When brucite Mg(OH)2 (P-3m1) is calculated with RPBE (remark: it relaxed far from the starting structure; of the electrons alone, at long wavelengths), the refraction index is 1.49 and the double refraction is 0.0362. As measured, it has a refractive index of 1.566 (brucite, single crystal, at 589 nm, mean of principal indices) and a size of the birefringence of 0.021 (brucite).
When chalcopyrite InLiTe2 (on the r2SCAN+rVV10 structure) is calculated with DD-RSH-CAM with spin-orbit coupling, the calculated direct band gap is 2.48 eV. When InLiTe2 (I-42d) is measured, the band gap is 1.46 eV (chalcopyrite).
We ran mBJ on KV2O13I3 (Ima2, No. 46) (on the r2SCAN structure) and found that its calculated direct band gap is 2.01 eV.
We ran GGA-PBE on Ru4PrP12 (Im-3, No. 204) and found that its bulk modulus is 164 GPa. Experimentally, it has a bulk modulus of 207 GPa (give or take 12, at room temperature, by x-ray diffraction under pressure, on a powder).
We ran GGA-PBEsol on YbB6 (Pm-3m, No. 221) and found that its a-axis lattice constant is 4.097 Å. Measurements on YbB6 (Pm-3m) find a = 4.14 Å (cubic).
When zircon-type ErPO4 is calculated with revPBE (remark: the highest polar mode's), the TO phonon frequency at Γ is 1001 cm-1.
We ran B3LYP on CrOCl (Pmmn, No. 59) (remark: it relaxed far from the starting structure) and found that its a-axis lattice constant is 3.229 Å, its b-axis length is 3.888 Å and its lattice parameter c is 11.710 Å. In the lab, CrOCl (Pmmn) shows a = 3.179 Å (on the paper's own axes).
When SnCaO3 (Pnma, No. 62) is calculated with r²SCAN, the V/N is 12 Å³/atom. In experiments on it, the volume is 12.42 Å³/atom (diffraction).